First-principles data

When ε-InSe (space group P-6m2) (at 4 GPa) is calculated with r²SCAN+D3(BJ), the atomic volume is 26.6 Å³ per atom. When Sr2MgTe3 (space group P-3m1) is calculated with GLLB-SC, the orientationally averaged effective hole mass (harmonic average) is 0.417 mₑ. When Pb2HgSn2S5 (space group R-3m) is calculated with LDA, the calculated bandgap energy is 0.23 eV. When Rb2NaIrO6 (space group Fm-3m) is calculated with SevenNet-0 (machine-learned potential), the compression modulus is 38 GPa. We ran PBEsol on RbGeH2 (space group C2) and found that its formation enthalpy is -0.15 eV atom⁻¹. We ran PET-OMat-S (machine-learned potential) on MoP2 (molybdenum diphosphide) (space group C2/m) (under biaxial strain of -3% in the (001) plane) and found that its strain energy is 26.17 meV atom⁻¹ and its mean biaxial stress (tension positive) is -10.01 GPa. When SrCu4Ag (space group R3m) is calculated with r²SCAN+SOC (remark: doubtful), the mixing energy relative to SrAg5 and SrCu5 in the F-43m structure is 18.15 meV atom⁻¹. We ran PBEsol on LiCu2BiS4 (space group I-42m) (under biaxial strain of +1.5% in the (001) plane) and found that its atomic volume is 20.6 Å³ per atom. We ran HSE06 on ZnAl2O4 spinel (space group Fd-3m) (-0.75% uniaxial strain along [110]) and found that its atomic volume is 9.4 Å³ per atom. When unstrained ZnAl2O4 (Fd-3m) is measured, the volume is 9.44 Å³/atom (diffraction). We ran PET-OMAD-S (machine-learned potential) on SrMgNI (space group P6_3mc) and found that its atomic volume is 21.3 Å³ per atom. We ran PET-OMat-S (machine-learned potential) on ZrCoGa5 (space group P4/mmm) and found that its atomic volume is 16.4 Å³ per atom. We ran PET-OMAD-S+D3(BJ) (machine-learned potential) on AlPSeS2 (space group C2/m) and found that its atomic volume is 21.6 Å³ per atom. We ran r²SCAN+SOC on Hf2TiZrN4 (space group P2/m) and found that its formation enthalpy is -1.89 eV atom⁻¹. We ran LAK on Hf3ZrB2S2 (space group P3m1) (remark: doubtful: it includes the strain energy of another functional's geometry) and found that its formation enthalpy is -1.30 eV atom⁻¹. When Sc4CSeS2 (space group P2/m) is calculated with HSE06, the calculated bandgap energy is 0.00 eV. We ran LDA on Mg3Nb2 (space group R-3m) and found that its formation enthalpy is 0.22 eV atom⁻¹. When Sc2Al3N5 (space group Imm2) is calculated with HSE06+BSE, the binding energy of the first direct exciton is 0.376 eV and the n at 589 nm including e–h interaction is 2.363. We ran HSE06 on Sc2S (space group I4/mmm) and found that its electronic density of states near the Fermi level (within about 0.2 eV) is 0.571 states/eV per atom. We ran PBEsol on InGa5P6 (space group R3) and found that its atomic volume is 20.9 Å³ per atom. When VZr2S6 (space group P-31m) is calculated with r²SCAN+D3(BJ), the atomic volume is 21.0 Å³ per atom. When Ga3Al2As2Sb3 (space group R3m) is calculated with HSE06, the lowest zone-center optical phonon frequency (negative if imaginary) is 38.09 cm-1. We ran HSE06 on SnPtS2Se2 (space group P3m1) and found that its calculated direct band gap is 1.750 eV. We ran SevenNet-0 (machine-learned potential) on Sc2InF7 (space group Cmmm) and found that its VRH shear modulus G is 34.21 GPa, its aggregate Young's modulus Y (VRH) is 88.60 GPa, its VRH Poisson's ratio is 0.295, its speed of sound (longitudinal, polycrystalline) is 5.608 km/s, its vt (polycrystal) is 3.024 km/s and its θD^el is 407.6 K. We ran PET-OMat-S (machine-learned potential) on Ca2Cu2In (space group Immm) and found that its lowest zone-center optical phonon frequency (negative if imaginary) is 77.31 cm-1.